First-principles data

Within DFT-r2SCAN, the (110) surface of V5Sb4 (I4/m) is found to have a surface energy of 0.6 J/m².
Within DFT-r2SCAN, the (010) SnTbGe surface (Cmcm) is found to have a r2SCAN E_ads(N2, molecular) of -0.53 eV.
Within DFT-r2SCAN, Ir6Th2B (Fm-3m) is found to have a net magnetic moment μ of 0.0 μB per atom.
WVSe4 (Pmmn) was studied in r²SCAN+rVV10, where its heat of formation equals -0.7 eV per atom.
Mg17Ba2 (R-3m) was studied in DFT-r2SCAN, where its bulk modulus B_0 equals 32 GPa.
the (10-11) NbTi2O6 surface (P-31m) was studied in DFT-r2SCAN, where its r2SCAN E_ads(CH4, molecular) equals -0.15 eV.
orthorhombic neodymium gallate was studied in DFT-r2SCAN, where its self-trapped hole level depth equals 1.36 eV and its self-trapping energy of the hole polaron equals 0.375 eV.
Within HSE06 with spin-orbit coupling, Y3AsSe2 (Immm) is found to have a calculated energy band gap of 0.0 eV.
LuBa2SbO6 (Fm-3m) was studied in DD-r²SCANH with spin-orbit coupling, where its calculated energy band gap equals 6.7 eV.
Hf3CuN2 (P6_3/mmc) was studied in DFT-r2SCAN, where its density ρ equals 12.61 g/cc, its energy relative to competing phases equals 140 meV atom⁻¹, its cohesive energy (E_coh) equals 6.65 eV per atom and its density of states at the Fermi level equals 0.46 per eV per atom.
Within DFT-r2SCAN, the (0001) surface of Mo2O3 (molybdenum(III) oxide) (R-3c) is found to have a surface energy of 3.3 J/m².
Within r²SCAN+rVV10, antifluorite Rb2Se (Fm-3m) is found to have an average volume per atom of 42 Å3/atom. Experimentally, it has a volume of 42.97 Å³/atom (diffraction).